Q: What does SCAN give for HgZn5 (space group P-62m)?
A: The near-Fermi-level density of states (DOS, window half-width ≈ 0.2 eV) is 0.280 states/eV per atom.

Q: What does PET-OMat-S (machine-learned potential) give for Ni2CuAl (space group Pmmn)?
A: The lowest optical-branch frequency at the BZ center (negative for an imaginary mode) is 102.8 cm^-1.

Task: estimate the rMS-RPBEl result for Y4Co4InGa (space group C2) (spins ferromagnetic).
Answer: magnetization M 0.16 μB per atom

Task: estimate the optB86b-vdW result for CsRbBi3 (space group Fmmm) (on the lattice of CsKBi3).
Answer: near-Fermi-level density of states (DOS, window half-width ≈ 0.2 eV) 0.280 states/eV per atom

Q: What does GW (G0W0 from PBE) give for C$_8$H$_{26}$Al$_2$N$_4$ (space group P-1, triclinic) (at 4.5 GPa)?
A: The calculated minimum vertical band gap is 6.083 eV.

Q: What does PBEsol+SOC give for SmB5C (space group P4mm) (+1% biaxial strain in the (001) plane)?
A: The near-Fermi-level density of states (DOS, window half-width ≈ 0.2 eV) is 1.176 states/eV per atom, the largest atomic spin magnetic moment is 5.462 Bohr magnetons and the max. abs. orbital moment on a single atom is 1.691 Bohr magnetons.

Q: What does mBEEF give for Y2CoNi4Ge3 (space group P-4m2)?
A: The near-Fermi-level density of states (DOS, window half-width ≈ 0.2 eV) is 0.578 states/eV per atom, the spin polarisation of the electronic states near the Fermi level is -20.40 % and the largest atomic spin magnetic moment is 1.889 Bohr magnetons.

Q: What does r2SCAN give for ordered Ga$_{0.4}$Al$_{0.6}$P (space group Cm, monoclinic)?
A: The median photon energy hν for optical transitions is 5.109 eV.

Task: estimate the HSEsol result for CuMn$_4$Hf$_5$ (space group P4/mmm, tetragonal) (-1.2% uniaxial strain along [110]).
Answer: near-Fermi-level density of states (DOS, window half-width ≈ 0.2 eV) 0.596 states/eV per atom, spin polarisation of the electronic states near the Fermi level -41.12 % and largest atomic spin magnetic moment 3.288 Bohr magnetons

As measured, WB (I41/amd) has a formation enthalpy of -63 kJ/mol (α, tetragonal Bg α-MoB-type, 298 K).
Q: What does r2SCAN give for alpha-tungsten monoboride (space group I4$_1$/amd, tetragonal)?
A: The enthalpy of formation is -0.37 eV atom⁻¹.

Task: estimate the PBEsol+DMFT result for ordered ScZr$_{0.5}$Ti$_{0.5}$Co$_2$ (space group P4/mmm, tetragonal) (+1.2% biaxial strain in the (100) plane).
Answer: calculated band gap E$_g$ 0.00 eV

Q: What does r²SCAN+D3(BJ) give for Zn$_4$SbP$_3$Br$_4$ (space group Cm, monoclinic)?
A: The ρ$_{calc}$ is 4.369 g cm⁻³, the average nearest-neighbor distance is 2.367 Å, the a-axis length is 8.401 Å, the lattice constant b is 7.350 Å, the lattice constant c is 10.02 Å and the cell angle beta (conventional cell) is 102.1 °.

Q: What does PBEsol give for C15 LaNi2 (space group Fd-3m)?
A: The near-Fermi-level density of states (DOS, window half-width ≈ 0.2 eV) is 0.597 states/eV per atom, the VRH shear modulus G is 35.15 GPa, the E$_{VRH}$ is 95.91 GPa, the c$_{11}$ is 157.1 GPa, the c$_{12}$ is 97.92 GPa and the c$_{44}$ is 39.45 GPa.

Q: What does SevenNet-l3i5 (machine-learned potential) give for Co2Ti3O8 (space group C2/m)?
A: The cell volume per atom is 11.3 Å³ per atom.

Q: What does PBEsol give for CrZr$_2$Hf$_3$N$_6$ (space group P2/m, monoclinic)?
A: The min. N–1NN distance is 2.141 Å and the longest N–neighbour distance in the first coordination sphere is 2.312 Å.

Task: estimate the r2SCAN result for Pb$_3$Te$_2$Br$_2$ (space group C2/m, monoclinic).
Answer: a-axis length 15.17 Å, lattice constant b 4.579 Å, lattice constant c 7.957 Å, ρ$_{calc}$ 6.419 g cm⁻³, average nearest-neighbor distance 3.083 Å and cell angle beta (conventional cell) 103.9 °

Task: estimate the PBEsol result for cubic Laves phase Ni$_2$Ca.
Answer: cell volume per atom 14.7 Å³ per atom

Q: What does MVS give for GaBN$_2$ (space group P3m1, trigonal) (-1% biaxial strain in the (0001) plane)?
A: The electron effective mass is 0.38 mₑ.

Q: What does HSE06 give for Fe$_3$Ta$_2$Hf (space group P4/mmm, tetragonal)?
A: The near-Fermi-level density of states (DOS, window half-width ≈ 0.2 eV) is 0.496 states/eV per atom, the spin polarisation of the electronic states near the Fermi level is -8.86 % and the largest atomic spin magnetic moment is 2.713 Bohr magnetons.

Task: estimate the HSE06 result for Fe$_3$Co$_5$ (space group Cmmm, orthorhombic).
Answer: near-Fermi-level density of states (DOS, window half-width ≈ 0.2 eV) 0.197 states/eV per atom, spin polarisation of the electronic states near the Fermi level 21.68 % and largest atomic spin magnetic moment 3.271 Bohr magnetons

Q: What does r2SCAN give for RhReSr$_2$O$_6$ (space group R-3, rhombohedral)?
A: The calculated band gap E$_g$ is 0.00 eV.

Experimentally, PdTe2 (CdI2 type, P-3m1) has a density of 8.29 g/cm³ (polycrystal).
Task: estimate the r2SCAN result for palladium ditelluride (space group Pa-3, cubic).
Answer: a-axis length 6.666 Å, ρ$_{calc}$ 8.108 g cm⁻³ and average nearest-neighbor distance 2.759 Å

Q: What does PBEsol give for WTa$_3$B$_3$ (space group R3m, rhombohedral)?
A: The near-Fermi-level density of states (DOS, window half-width ≈ 0.2 eV) is 0.427 states/eV per atom.

As measured, Sb2O3 (Pccn) has a formation enthalpy of -708.7 kJ/mol (298 K, assessed thermochemical value).
Q: What does rev-vdW-DF2 give for orthorhombic antimony(III) oxide (space group Pccn, orthorhombic)?
A: The enthalpy of formation is -1.48 eV atom⁻¹.

Q: What does rSCAN give for GaCdSbSe (space group R3m, rhombohedral) (remark: doubtful: it includes the strain energy of another functional's geometry)?
A: The enthalpy of formation is -0.48 eV atom⁻¹.

Q: What does HSE06 give for K6Fe2O5 (space group Cm) (-0.8% uniaxial strain along [001])?
A: The calculated band gap E$_g$ is 2.71 eV.

Q: What does DD-RSH-CAM give for CBr3F (space group Pnma) (at 1.5 GPa)?
A: The calculated band gap E$_g$ is 6.23 eV.

Q: What does PBEsol give for Li$_2$Au (space group Pnma, orthorhombic)?
A: The near-Fermi-level density of states (DOS, window half-width ≈ 0.4 eV) is 0.313 states/eV per atom and the total energy with respect to the Immm structure is 10.90 meV per atom.

Task: estimate the r²SCAN+SOC result for Ag$_2$Y$_3$La (space group P4/mmm, tetragonal) (+3.6% uniaxial strain along [110]).
Answer: near-Fermi-level density of states (DOS, window half-width ≈ 0.2 eV) 1.046 states/eV per atom, strain energy 6.500 meV per atom and applied uniaxial stress (σ > 0 for tension) 2.050 GPa

Task: estimate the r2SCAN result for 2H-LiTaS2 (space group P63/mmc) (-1.5% uniaxial strain along [1-100]).
Answer: a-axis length 3.313 Å, lattice constant c 12.94 Å, ρ$_{calc}$ 6.744 g cm⁻³, average nearest-neighbor distance 2.491 Å, min. S–1NN distance 2.480 Å and longest S–neighbour distance in the first coordination sphere 2.541 Å

Q: What does rev-vdW-DF2 give for Al$_2$H$_2$FBr$_3$ (space group P3m1, trigonal)?
A: The calculated minimum vertical band gap is 2.439 eV.

Task: estimate the r²SCAN+SOC result for La2Pd4Al3Si (space group P-4m2) (+1.6% biaxial strain in the (100) plane) (remark: doubtful).
Answer: near-Fermi-level density of states (DOS, window half-width ≈ 0.2 eV) 0.584 states/eV per atom